Simulation summary

With PET-OMAD-S (machine-learned potential), we obtain for TaWAs4 in Cmmm, orthorhombic a lowest optical-branch frequency at the BZ center (negative for an imaginary mode) of 48.28 cm^-1.
With non-SCC DFTB (tight binding), we obtain for 4H-SiC in P63mc (+2.4% uniaxial strain along [1-100], other dimensions held) a lowest optical-branch frequency at the BZ center (negative for an imaginary mode) of 194.0 cm^-1.
When AlPO4 (P3221) is measured, the electronic permittivity is 2.32 (in the basal plane, optical value quoted from Weber's handbook). When AlPO4 (berlinite) is measured, the refractive index is 1.529 (at 589 nm, single tabulated index). Calculations on cristobalite-type AlPO4 in I-4, tetragonal with GGA-PBE yield a lowest optical-branch frequency at the BZ center (negative for an imaginary mode) of 111.0 cm^-1, a one-third of the trace of the high-frequency dielectric tensor of 2.134, a n_avg (long-wavelength limit, mean over directions) of 1.461 and a signed birefringence (n_ε − n_ω) of 0.003.
Calculations on Cs2SnI6 in Fm-3m, cubic with r²SCAN yield a lowest optical-branch frequency at the BZ center (negative for an imaginary mode) of 12.06 cm^-1.